[PBE+D3(BJ)] indium monosulfide in C2/m: volume = 23 Å³/atom [observed: InS (Pnnm): volume 23.29 Å³/atom (diffraction)]
[r2SCAN+rVV10] Ru₄N in Pm3̄m, on the lattice of Fe4N: density of states within about 0.2 eV of the Fermi level = 0.694 states/eV per atom
[r2SCAN] TiV4Si3 in I4/mcm, +1.5% biaxial strain in the (001) plane: volume = 13 Å³/atom
[PBEsol] Sr₃HfTi₂O₉ in Cmmm, +2% biaxial strain in the (001) plane, other dimensions held (remark: doubtful: the result may have an error that comes from the set-up or the analysis): electron effective mass = 0.64 m_e
[HSE06@PBE] Cd₂SnMgO₄ in Pmm2: calculated band gap = 1.5 eV
[SevenNet-l3i5 (machine-learned potential)] Au in Fm-3m: volume = 18 Å³/atom [observed: volume 16.96 Å³/atom (diffraction)]
[PBE] MgMnSe₂ in P4̄m2: density = 3.821 g/cm³, mean distance to the nearest neighbour = 2.543 Å, lattice constant a = 4.176 Å, lattice constant c = 5.909 Å, mean distance from the Se site to its 4 nearest neighbours = 2.558 Å
[PBE] GST in Cm, -2% biaxial strain in the (001) plane: mean in-plane stress, positive in tension = -1.849 GPa
[PET-OMat-S (machine-learned potential)] NbSiC₂ in P3m1: volume = 12 Å³/atom
[GFN1-xTB (tight binding)] SiGe in P6̄m2, +2.4% biaxial strain in the (10-10) plane, other dimensions held (remark: without LO-TO splitting): highest zone-center phonon = 398 cm-1 [observed: Si0.5Ge0.5 (diamond-type random alloy, Fd-3m): highest zone-centre phonon 490 cm⁻¹ (film, 300 K, Raman scattering)]
[PBEsol] Fe3CoNi2 in C2/m: density of states within about 0.2 eV of the Fermi level = 0.907 states/eV per atom, spin polarisation near the Fermi level = -55.68 %, largest spin moment on one atom = 2.606 μB
[PBEsol] GaB₃P₄ in P4̄3m, P-43m order: lattice constant a = 4.762 Å, density = 3.476 g/cm³, mean distance to the nearest neighbour = 2.041 Å
[PBE] ZrSiO4 in P63mc: density = 2.135 g/cm³, mean distance to the nearest neighbour = 1.689 Å, lattice constant a = 5.869 Å, lattice constant c = 9.560 Å, mean distance from the Zr site to its 4 nearest neighbours = 1.956 Å [observed: ZrSiO4 (phase not stated): density 4.6 g/cm³ (tetragonal)]
[EAM (force field)] TiCoAgAl in P4mm, -1.2% biaxial strain in the (001) plane (remark: doubtful: it relaxed to a cell whose proportions differ from the given one's by over 8%): volume = 16 Å³/atom
[PBE+D3] beta-silicon nitride in P6₃/m, -0.75% uniaxial strain along [0001]: electron effective mass = 0.50 m_e [observed: Si3N4 (amorphous): electron mass 0.5 m_e (film, approximate value)]
[MACE-MPA-0 (machine-learned potential)] HgSiO₃ in C2/m (remark: without LO-TO splitting): highest zone-center phonon = 798 cm-1
[PBE] Hf₂ZrMoN₄ in P4mm: formation energy = -1.4 eV/atom
[PET-OMAD-S (machine-learned potential)] body-centered cubic silver: volume = 17 Å³/atom [observed: Ag (Fm-3m): volume 17.06 Å³/atom (diffraction)]
[PBEsol] YInAl₂N₄ in C2/m: volume = 11 Å³/atom
[PBE+U] V₂SeO₄F₂ in Imma: lattice constant a = 8.023 Å, lattice constant b = 11.54 Å, lattice constant c = 5.670 Å
[rVV10] BiTe in P-3m1, on the lattice of SbTe: bulk modulus = 51 GPa
[PBE+D3(BJ)] Al₄Se₃Te₃ in P2/m, -1.5% biaxial strain in the (001) plane: lattice constant a = 6.511 Å, lattice constant b = 3.764 Å, lattice constant c = 9.747 Å, density = 5.153 g/cm³, mean distance to the nearest neighbour = 2.573 Å, shortest distance from Te to its first shell of neighbours = 2.638 Å
[r2SCAN] double perovskite Y₂MnNiO₆: largest spin moment on one atom = 2.980 μB [observed: ordered moment 3.12 μB (for Mn, 10 K, neutron powder diffraction)]
[PBE] Ba₂InReO₆ in Fm3̄m: magnetic moment = 0.2 μB/atom